Simulation summary

alpha-germanium telluride, (11-20) biaxial strain, ε = +1%
functional: GGA-PBEsol
shear modulus (Hill average): 30.86 GPa
Young's modulus (Hill average): 73.71 GPa
energy relative to the unstrained cell: 1.555 meV/atom
mean in-plane stress, positive in tension: 0.927 GPa
Poisson's ratio (Hill average): 0.194
observed: unstrained GeTe (R3m): shear modulus = 20 GPa (resonant ultrasound spectroscopy at room temperature); unstrained GeTe (rhombohedral, R3m): Young's modulus = 58.5 GPa (ceramic, 300 K, derived from ultrasonic sound velocities), Poisson's ratio = 0.25 (ceramic, 300 K, derived from ultrasonic sound velocities)